{"formula": "elpasolite Cs2LiYCl6", "sg": "Fm-3m", "case": "+1% biaxial strain in the (110) plane, other dimensions held", "xc": "DFT-PBEsol", "calculated smallest direct gap [eV]": 4.824, "measured": "unstrained Cs2LiYCl6 (Fm-3m): band gap = 7.5 eV (estimate from optical spectroscopy)"}
{"formula": "trigonal MgZn3O4", "sg": "P3m1, #156", "case": "+0.8% biaxial strain in the (0001) plane", "xc": "PBEsol+D3", "volume [Å³/atom]": 11.8}
{"formula": "tetragonal TiTaAl2", "sg": "P4/mmm, #123", "xc": "r2SCAN+rVV10", "formation energy [eV/atom]": -0.36}
{"formula": "hexagonal Mn2CO", "sg": "P-6m2, #187", "xc": "PBEsol+U", "remark": "doubtful", "density of states within about 0.2 eV of the Fermi level [states/eV per atom]": 0.127, "spin polarisation near the Fermi level [%]": 100}
{"formula": "tetragonal BaCdAsF", "sg": "P4/nmm, #129", "case": "on the lattice of BaCdSbF", "xc": "DFT-r2SCAN", "mean electron effective mass [m_e]": 0.25}
{"formula": "monoclinic InGa2Al2Sb5", "sg": "Cm, #8", "xc": "DFT-PBE", "volume [Å³/atom]": 31.3}
{"formula": "monoclinic LuGaAl2O6", "sg": "C2/m, #12", "xc": "DFT-r2SCAN", "remark": "doubtful", "hole mass (harmonic mean over directions) [m_e]": 1.939}
{"formula": "B2 YCu", "case": "at 1 GPa", "xc": "DFT-PBE", "density of states within about 0.2 eV of the Fermi level [states/eV per atom]": 0.578, "mean Fermi velocity [10⁵ m/s]": 5.903}
{"formula": "trigonal ScInAlN3", "sg": "P3m1, #156", "case": "+1.5% uniaxial strain along [11-20], other dimensions held", "xc": "DFT-r2SCAN", "remark": "doubtful", "mean electron effective mass [m_e]": 0.66}
{"formula": "LiGaO2", "sg": "Pna21", "xc": "DFT-PBE", "lattice constant a [Å]": 5.463, "lattice constant b [Å]": 6.437, "lattice constant c [Å]": 5.086, "density [g/cm³]": 4.036, "mean distance to the nearest neighbour [Å]": 1.901, "shortest distance from Li to its first shell of neighbours [Å]": 1.987, "measured": "a = 5.406, b = 6.38, c = 5.013 Å (beta, orthorhombic, Pna2_1 setting, X-ray powder diffraction, on the paper's own axes), density = 4.187 g/cm³ (orthorhombic, point group mm2, single crystal)"}
{"formula": "rhombohedral Sb2Te2S", "sg": "R3m, #160", "xc": "HSE06@PBE", "calculated band gap [eV]": 0.61}
{"formula": "rhombohedral NaBiZr2O6", "sg": "R3, #146", "xc": "r2SCAN+D3(BJ)-ATM", "calculated smallest direct gap [eV]": 3.733}
{"formula": "C", "sg": "Fd-3m", "case": "at 2 GPa", "xc": "SCC-DFTB (tight binding)", "hole mass (harmonic mean over directions) [m_e]": 0.438, "measured": "C (diamond, Fd-3m): hole mass = 1.1 m_e (single crystal, 1e+16 carriers per cm³, 300 K, type IIb, p-type, optical)"}
{"formula": "cubic CsLiNiF6", "sg": "F-43m, #216", "xc": "DFT-PBE", "mean electron effective mass [m_e]": 3.78}
{"formula": "tetragonal Sr2MgMoO6", "case": "-1.2% uniaxial strain along [100]", "xc": "HSEsol", "calculated smallest direct gap [eV]": 3.581, "measured": "unstrained Sr2MgMoO6 (I4/m): band gap = 2.7 eV (powder, diffuse reflectance)"}
{"formula": "monoclinic Sn7ZnS8", "sg": "Cm, #8", "xc": "rev-vdW-DF2", "mean electron effective mass [m_e]": 0.39}